| Formula | Space group | Case | Method | Remark | Result | observed |
|---|---|---|---|---|---|---|
| MoO6TeZn | - | isolated sheet, with the lattice vectors of CdTeMoO6 | r²SCAN | - | electron effective mass 1.23 m_e | - |
| Ba4GeIn2Mg2Si3 | Fmm2, orthorhombic | -0.5% axial strain in the [001] direction | optB88-vdW | - | density of states within about 0.4 eV of the Fermi level 0.455 states/eV per atom | - |
| Co2CuTa | P4/mmm, tetragonal | with the lattice vectors of TiTaCo2 | WC | - | density of states within about 0.2 eV of the Fermi level 1.178 states/eV per atom; mean Fermi velocity 2.603 10⁵ m/s; spin polarisation near the Fermi level -1.46 %; largest spin moment on one atom 0.059 μB | - |
| CdCrS2 | R3m, rhombohedral | with the lattice vectors of CdCrSe2 | PBEsol | - | magnetic moment 1.0 μB/atom | - |
| NiPdSi2 | Pmn21, orthorhombic | - | PBEsol | - | lattice constant a 3.397 Å; lattice constant b 5.362 Å; lattice constant c 5.821 Å; density 6.930 g/cm³; mean distance to the nearest neighbour 2.334 Å; shortest distance from Ni to its first shell of neighbours 2.335 Å | - |
| ClCsIRb | P4mm, tetragonal | - | PBE0@PBE | - | calculated band gap 5.9 eV | - |
| HfO8Zr3 | P-4m2, tetragonal | +2.25% biaxial strain parallel to (001), zero out-of-plane strain | MACE-MPA-0 (machine-learned potential) | - | lowest optical phonon at the zone centre (negative if imaginary) -75.28 cm⁻¹ | - |
| niobium carbide | P63/mmc, hexagonal | with the lattice vectors of NbN | PBEsol | without LO-TO splitting | highest zone-center phonon 752 cm-1 | - |
| Bi2MnTe4 | - | isolated sheet | PBEsol | - | magnetic moment 0.7 μB/atom | - |
| CdMgSSe | Pmm2, orthorhombic | (001) biaxial strain, ε = -1% | PET-OMAD-S (machine-learned potential) | - | volume 25 Å³/atom | - |
| tetragonal zinc phosphide | - | (100) biaxial strain, ε = -2% | PET-OMAD-S+D3(BJ) (machine-learned potential) | - | energy relative to the unstrained cell 6.646 meV/atom; mean in-plane stress, positive in tension -3.130 GPa | - |
| CaCuP | P63/mmc, hexagonal | (0001) biaxial strain, ε = +1.5% | LDA | - | density of states within about 0.2 eV of the Fermi level 0.057 states/eV per atom | - |
| Bi2Cu3PS6 | P-3m1, trigonal | - | PBE | - | lattice constant a 3.774 Å; lattice constant c 18.02 Å; density 6.217 g/cm³; mean distance to the nearest neighbour 2.599 Å | - |
| gallium niobate | P21/c, monoclinic | with the lattice vectors of AlNbO4 | r²SCAN | - | electron effective mass 0.93 m_e | - |
| Ge2TeS | P4/mmm | - | CHGNet 0.3.0 (machine-learned potential) | - | volume 24 Å³/atom | - |
| α-gallium oxide | - | -0.75% axial strain in the [1-100] direction | PBEsol | doubtful | hole mass (harmonic mean over directions) 1.329 m_e | - |
| Al3CuNi | I4mm, tetragonal | - | PBE | - | volume 14 Å³/atom | - |
| NbSe2Te2W | P3m1, trigonal | +2.4% axial strain in the [1-100] direction | rev-vdW-DF2 | - | mean transverse strain -0.503 % | - |
| rock-salt indium nitride | - | - | HSE06 | - | calculated band gap 1.0 eV | InN (phase not stated): band gap = 0.7 eV (approximate, revised value) |
| Ba2GaO6Ta | P4/mmm, tetragonal | (100) biaxial strain, ε = -1.2% | PBEsol | - | energy relative to the unstrained cell 3.846 meV/atom; mean in-plane stress, positive in tension -4.034 GPa | - |
| chalcopyrite CuInSe2 | I-42d | - | revPBE+D3 | - | volume 25 Å³/atom | volume = 24.30 Å³/atom (293 K, diffraction) |
| SSeSnZn | R3m, rhombohedral | - | PBEsol | - | volume 27 Å³/atom | - |
| GeNi2Si | Pmm2, orthorhombic | +2.4% axial strain in the [100] direction | PBE | - | longest distance from Si to its first shell of neighbours 2.780 Å; mean transverse strain -1.088 % | - |
| Mg4HfSnO8 | P2/m | - | PBEsol | - | electron effective mass 0.39 m_e | - |
| 27R-silicon carbide | R3m, rhombohedral | +3% axial strain in the [0001] direction | MACE-MPA-0 (machine-learned potential) | - | volume 11 Å³/atom | unstrained SiC (27-layer polytype, R3m): volume = 10.34 Å³/atom (diffraction) |
| O5SnW | Pm, monoclinic | +1.8% [100]/[010] shear strain | PBE | - | shear stress 0.954 GPa | - |
| BPd3Y | Pm-3m, cubic | - | PET-OMat-S (machine-learned potential) | - | elastic constant C11 220.6 GPa; elastic constant C12 97.61 GPa; elastic constant C44 -3.15 GPa | - |
| TaMoS4 | - | sheet, +1.5% biaxial strain in its plane | PBE | - | work function 6.0 eV | - |
| Al4AsSb3 | P-43m, cubic | - | LDA | - | volume 27 Å³/atom | - |
| CCrNZr | P4/mmm, tetragonal | - | revTPSS | not the ground state | magnetic moment 0.7 μB/atom | - |
| Cd4PbS5 | C2/m, monoclinic | - | r²SCAN | - | volume 21 Å³/atom | - |
| La2YAlO6 | P-6m2 | - | mBJ | - | electron effective mass 0.96 m_e | - |